Calculated properties

r2SCAN+rVV10 gives Ge2Se5 (C2, monoclinic) an average volume per atom of 27.1 A^3/atom.

r2SCAN gives SrTiCu (I4/mmm, tetragonal) an average volume per atom of 27.2 A^3/atom.

r2SCAN predicts that BaWCu2 (R-3m) has an average volume per atom of 23.4 A^3/atom.

Measurements on NaFeO2 (Pna21) find a volume of 13.60 Å³/atom (diffraction). r2SCAN+U+rVV10 predicts that alpha-NaFeO2 (R-3m, rhombohedral) has an average volume per atom of 10.5 A^3/atom.

In experiments on Cu2MgO3 (Pmmn), the volume is 9.94 Å³/atom (diffraction). r2SCAN+U gives güggenite (Cu2MgO3) an average volume per atom of 9.9 A^3/atom.

r2SCAN predicts that Pt3RhO5 (P1) has an average volume per atom of 12.4 A^3/atom.

r2SCAN+U predicts that Sc2GaTiO5 (Cm, monoclinic) has an average volume per atom of 13.3 A^3/atom.

r2SCAN gives CeMnCo4 (F-43m, cubic) an average volume per atom of 14.0 A^3/atom.

r2SCAN+U predicts that ZnPtCrO3 (R3m, rhombohedral) has an average volume per atom of 11.4 A^3/atom.

r2SCAN+rVV10 predicts that K4Na2Hg3PbSn2 (Cmcm) has an average volume per atom of 32.8 A^3/atom.

r2SCAN predicts that YGaO2 (Pmmn, orthorhombic) has an average volume per atom of 17.8 A^3/atom.

r2SCAN predicts that Zn2ZrO4 (Pc, monoclinic) has an average volume per atom of 11.6 A^3/atom.

r2SCAN+rVV10 gives Th5CdAs4 (R3m, rhombohedral) an average volume per atom of 28.0 A^3/atom.

Measurements on BaCu2S2 (Pnma) find a volume of 19.67 Å³/atom (diffraction). r2SCANh gives BaCu2S2 (I41/amd, tetragonal) an average volume per atom of 25.0 A^3/atom.

r2SCAN gives MgHf3Mo (C2/m, monoclinic) an average volume per atom of 20.8 A^3/atom.

r2SCAN predicts that YMoAlC (I4mm) has an average volume per atom of 16.4 A^3/atom.

r2SCAN predicts that Ca2TiReO6 (P21/c) has an average volume per atom of 11.4 A^3/atom.

r2SCAN gives Fe2RuGe7 (I4/mmm, tetragonal) an average volume per atom of 15.2 A^3/atom.

r2SCAN+rVV10 gives AlBSF4 (P21, monoclinic) an average volume per atom of 13.2 A^3/atom.

In the lab, RuSe2 (Pa-3) shows a volume of 17.41 Å³/atom (diffraction). r2SCAN+rVV10 predicts that RuSe2 (Pnnm, orthorhombic) (NSP calculation) has an average volume per atom of 18.2 A^3/atom.

r2SCAN+rVV10 predicts that LaPtPO (P4/nmm) has an average volume per atom of 17.8 A^3/atom.

r2SCAN+rVV10 predicts that SiTeS4 (P1, triclinic) has an average volume per atom of 27.9 A^3/atom.

r2SCAN predicts that Be4BP (Pnma) has an average volume per atom of 9.8 A^3/atom.

r2SCAN gives SrBi2Se4 (R-3m, rhombohedral) (NSP calculation) an average volume per atom of 30.5 A^3/atom.